Computed values

- CuPdAs (F-43m, No. 216): r2SCAN DOS within ~0.2 eV of E_F 0.490 states/eV per atom, ⟨v_F⟩ 8.050 10⁵ m/s
- LaCoP (I41md): LDA DOS within ~0.2 eV of E_F 0.999 states/eV per atom
- LaAl2Si2 (P-3m1, No. 164): r2SCAN formation energy per atom -0.47 eV atom⁻¹
- VAlB (Cmcm): r²SCAN+SOC DOS within ~0.2 eV of E_F 0.570 states/eV per atom
- Ba2Mn2Ni2SbAs3 (C2, No. 5): vdW-DF-cx magnetic moment 0.59 μ_B/atom
- MgLaMn2Al (I-4m2, No. 119): PBEsol polycrystalline transverse sound velocity 2.644 km s⁻¹, Debye temperature from elastic constants 330.4 K
- ordered NbW0.5Mo0.5 (F-43m, No. 216): HSE06 theoretical VBM–CBM gap 0.00 eV
- IrPdCuGa (F-43m, No. 216), +2% biaxial strain parallel to (001), zero out-of-plane strain: WC DOS within ~0.2 eV of E_F 0.376 states/eV per atom, ⟨v_F⟩ 5.394 10⁵ m/s
- zirconium diphosphide (ZrP2) (P6/mmm, No. 191): HISS (remark: without LO-TO splitting) highest phonon wavenumber at q = 0 (without LO–TO splitting) 289 cm-1
- Ge7C (Amm2, No. 38): PBEsol+D3(BJ) formation energy per atom 0.32 eV atom⁻¹
- Sr2Sb2O2S3 (C2/m), -1.2% biaxial strain in the (001) plane: r2SCAN lowest q = 0 optical phonon frequency ν_opt (minus sign if imaginary) -49.97 cm-1, average ε_∞ 7.888, directionally averaged long-wavelength refractive index 2.809
- V4C2PS (P-6m2): PBEsol intrinsic resistivity at 300 K 29.7 μΩ-cm
- RuCuGa2 (P4/mmm): HSE06 (remark: doubtful: it includes the strain energy of another functional's geometry) formation energy per atom -0.29 eV atom⁻¹
- FrCs2K3Br6 (C2/m, No. 12): r²SCAN+rVV10 hole effective mass m_h* harmonically averaged over directions 1.459 m₀, formation energy referenced to the R-3m phases of FrKBr2 and CsKBr2 0.524 meV/atom
- C15 TiCo2, +3% equibiaxial strain in (110): HSE06 mean atomic volume 12.1 Å³/atom; vs measured: unstrained TiCo2 (Fd-3m): volume 12.55 Å³/atom (diffraction)
- BaPtZnIn (R3m, No. 160), +1.5% strain along [0001], no Poisson relaxation: LDA DOS within ~0.2 eV of E_F 0.492 states/eV per atom, ⟨v_F⟩ 4.816 10⁵ m/s, energy relative to the unstrained structure 0.956 meV/atom, axial stress under uniaxial loading (tensile positive) 1.028 GPa
- delafossite copper indium oxide, uniaxially strained by +0.75% along [11-20]: PBEsol theoretical direct band gap 0.692 eV
- KLiCdO2 (P3m1): r2SCAN density ρ 4.363 g/cm^3, ⟨d_NN⟩ 2.233 Å, cell parameter a 3.487 Å, cell length c 6.883 Å, average distance from the K site to its 9 nearest neighbors 2.819 Å
- K2MnF2Cl4 (I4/mmm, No. 139): PBEsol electron band mass 1.03 m₀
- NiZnGa (P42/mmc, No. 131): TM mean atomic volume 14.5 Å³/atom
- HfZr3Ge2N2 (P3m1, No. 156), in the HfZr3Sn2N2 lattice: optB88-vdW DOS within ~0.2 eV of E_F 0.436 states/eV per atom
- NbCd3 (Pm-3m): AM05 mean atomic volume 19.1 Å³/atom; vs measured: volume 18.72 Å³/atom (diffraction)
- Ti6CN5 (P-3m1): r2SCAN phonon-limited in-plane resistivity ρ_ab at room temperature 19.05 μΩ-cm, phonon contribution to the c-axis resistivity at room temperature 23.91 μΩ-cm, electron-phonon coupling strength λ 0.661, electron mean free path λ (300 K) 4.264 nm
- SrCuInSe3 (P21/m): WC (remark: doubtful: the gap is so narrow that the bands may be crossed or inverted) theoretical direct band gap 0.053 eV